Calculated properties

compound & space group & system & theory & result & expt. \\
\hline
Ir2HgZnIn4 & P42/m & temperature: 600, bands: hse06, carriers: holes, doping: 19 & AMSET without the carriers' screening of phonons (r2SCAN's bands fitted to HSE06's, with spin-orbit coupling) & Seebeck coefficient with 10¹⁹ holes per cm³ at 600 K by AMSET 305 μV/K; peak power factor with holes at 600 K by AMSET 32.6 μW/(cm K²); peak power factor with holes at 600 K by AMSET along the best axis 43.6 μW/(cm K²); ratio of the best axis's peak power factor with holes at 600 K by AMSET to the worst axis's at that doping 1.7; peak figure of merit with holes at 600 K for an assumed lattice 1.03 & - \\
Fe2Cr3O12 & P21/c & - & r2SCAN & density 3.15 g/cm³; energy above competing phases -47 meV/atom; cohesive energy 4.90 eV/atom & - \\
SnGeTe2 & Pmc21 & - & r2SCAN & net magnetic moment 0.00 μB per atom & - \\
Pb3CdS4 & Pm-3m & - & r2SCAN with spin-orbit coupling & band gap by r2SCAN with spin-orbit coupling 0.00 eV & - \\
LiSi7B6 & Cmce & - & r2SCAN & reflectance at 58.4 nm by TDDFT 8.4 %; reflectance at 30.4 nm by TDDFT 0.30 %; depth of absorption at 58.4 nm by TDDFT 28.8 nm; depth of absorption at 30.4 nm by TDDFT 152.1 nm & - \\
nickel sulphide & Fm-3m & (111) surface, spin-paired calculation & r2SCAN & surface energy 0.46 J/m² & - \\
MgGeN2 & I-42d & - & r2SCAN & density 4.43 g/cm³; energy above competing phases 27 meV/atom; cohesive energy 4.50 eV/atom & MgGeN2 (Pna21): density = 4.41 g/cm³ (X-ray density, X-ray powder diffraction) \\
Ac2Sb3S2 & Cmcm & - & r2SCAN & density 7.07 g/cm³; energy above competing phases 106 meV/atom; cohesive energy 4.42 eV/atom; states at Fermi level 0.20 per eV per atom & - \\
magnesium gallium sulfide & R-3m & - & HSE06+D3 & net magnetic moment 0.00 μB per atom & - \\
LiThAgAs2 & P3m1 & - & HSEsol & volume 21.8 Å³ per atom & - \\
Sc2ZrN2 & P-3m1 & - & r2SCAN+D4 & bulk modulus 143 GPa & - \\
1T-iridium ditelluride & - & wavelength: 633, thickness: 10 & r2SCAN+D4, from the optical spectrum & plasma energy of the free electrons 4.98 eV & plasma energy = 4.84 eV (single crystal, in the basal plane, 300 K, reflectance) \\
Na3Ag4Fe2Cr3O16 & Cm & - & r2SCAN+U & calculated band gap 0.17 eV & - \\
ordered Ga0.4Al0.6 & R-3m & - & r2SCAN & net magnetic moment 0.00 μB per atom & - \\
ScTaO4 & I-4m2 & temperature: 300 & Boltzmann equation in r2SCAN & mean lattice thermal conductivity at 300 K by the Boltzmann equation in r2SCAN 12.38 W/(m K); lattice thermal conductivity in its worst direction at 300 K by the Boltzmann equation in r2SCAN 4.63 W/(m K); ratio of the best direction's lattice thermal conductivity to the worst's at 300 K by the Boltzmann equation in r2SCAN 3.51; mean width of the phonons, as a share of their frequency, at 300 K by the Boltzmann equation in r2SCAN 1.90 %; share of the lattice thermal conductivity that is tunnelling between modes at 300 K by the Boltzmann equation in r2SCAN 2.32 % & - \\
ZnAl2SiN4 & Pmn21 & temperature: 300 & Boltzmann equation in r2SCAN & mean lattice thermal conductivity at 300 K by the Boltzmann equation in r2SCAN 69.87 W/(m K); lattice thermal conductivity in r2SCAN at 300 K in the worst direction 61.2 W/(m K); ratio of the best direction's lattice thermal conductivity to the worst's at 300 K by the Boltzmann equation in r2SCAN 1.26; mean width of the phonons, as a share of their frequency, at 300 K by the Boltzmann equation in r2SCAN 0.46 %; share of the lattice thermal conductivity that is tunnelling between modes at 300 K by the Boltzmann equation in r2SCAN 0.29 % & - \\